DFT results

Formula, Symmetry, Theory, Result, measured
InBi2LuO6, "R3, rhombohedral", r²SCAN+U, ρ 8.98 g cm⁻³; decomposition energy ΔEd (compound minus competing phases) 39 meV/atom, -
Mn2La2O3Se2, "I4/mmm, tetragonal", r²SCAN+rVV10, calculated E_gap 1.23 eV, "optical gap 1.38 eV (powder, absorption onset)"
Be2MgH6, "C2/c, monoclinic", HSE06, calculated minimum direct energy gap 6.10 eV, -
ThTiAsH, P4/nmm, PBEsol, average volume per atom 16.7 Å³/atom, -